Computed values

- rhombohedral CuGaSnSiO<sub>6</sub> (R3): DFT (r2SCAN) volume 10 Å³/atom
- monoclinic MgGa<sub>2</sub>Se<sub>3</sub>Te (C2): DFT (PBEsol) volume 27 Å³/atom
- monoclinic HfTa<sub>4</sub>CN<sub>3</sub> (Cm): DFT (PBEsol) volume 12 Å³/atom
- hexagonal Sc<sub>3</sub>Ru<sub>3</sub>BP<sub>2</sub> (P-62m): DFT (PBEsol) volume 14 Å³/atom
- rhombohedral Te<sub>2</sub>As<sub>2</sub>S (R-3m): r2SCAN+D3(BJ) volume 25 Å³/atom
- Cd2Zn3Hg3S2Te6 (C2): Stillinger-Weber (force field) volume 29 Å³/atom
- tetragonal LaNiAgSi<sub>2</sub> (P4/nmm): r2SCAN+rVV10 volume 18 Å³/atom
- monoclinic TaNiRh (C2): DFT (r2SCAN) (remark: doubtful) volume 14 Å³/atom
- tetragonal BaCaMo<sub>2</sub>O<sub>8</sub> (I-4): PET-OMAD-S (machine-learned potential) volume 15 Å³/atom
- rhombohedral Mg<sub>2</sub>Hf<sub>2</sub>Pt<sub>3</sub> (R-3m): DFT (r2SCAN) volume 19 Å³/atom
- Pd6InSn7 (Cm): DFT (PBEsol) volume 21 Å³/atom
- monoclinic SrZrAs<sub>2</sub>O<sub>8</sub> (C2/m): hybrid DFT (HSE06) volume 15 Å³/atom
- Rh2NiIn3 (P-3m1): DFT (PBEsol) volume 16 Å³/atom
- monoclinic Ga<sub>2</sub>Al<sub>2</sub>Sb<sub>3</sub>P (Pm): DFT (PBEsol) volume 27 Å³/atom
- monoclinic ordered Rh<sub>5</sub>Si<sub>0.5</sub>Ge<sub>2.5</sub> (Pm): MACE-MPA-0 (machine-learned potential) volume 14 Å³/atom
- beta-Sn<sub>3</sub>N<sub>4</sub> (P6<sub>3</sub>/m): DFT (r2SCAN) volume 17 Å³/atom
- orthorhombic Mn (Cmcm): MEAM (force field) volume 13 Å³/atom [measured: Mn (I-43m): volume 12.20 Å³/atom (diffraction)]
- AgSbS (Pnma): r2SCAN+D3(BJ)-ATM volume 27 Å³/atom
- cubic Lu<sub>4</sub>CO<sub>3</sub> (Pm-3m): DFT (PBEsol) volume 13 Å³/atom
- cubic BaPdSi (P2<sub>1</sub>3): MACE-MPA-0 (machine-learned potential) volume 26 Å³/atom
- rhombohedral ordered AlAs<sub>0.6</sub>Sb<sub>0.4</sub> (R3m): DFT (r2SCAN) volume 25 Å³/atom
- monoclinic CaY<sub>3</sub>Bi<sub>4</sub> (P2/c): DFT (PBEsol) volume 31 Å³/atom
- tetragonal ordered Ba<sub>1.5</sub>Ca<sub>0.5</sub>Mg (P4/mmm): DFT (PBEsol) volume 43 Å³/atom
- orthorhombic Sb<sub>2</sub>OS<sub>2</sub> (Cmc2<sub>1</sub>): MACE-MPA-0+D3(BJ) (machine-learned potential) (remark: doubtful: it relaxed to a cell whose proportions differ from the given one's by over 8%) volume 21 Å³/atom [measured: Sb2OS2 (P-1): volume 21.36 Å³/atom (diffraction)]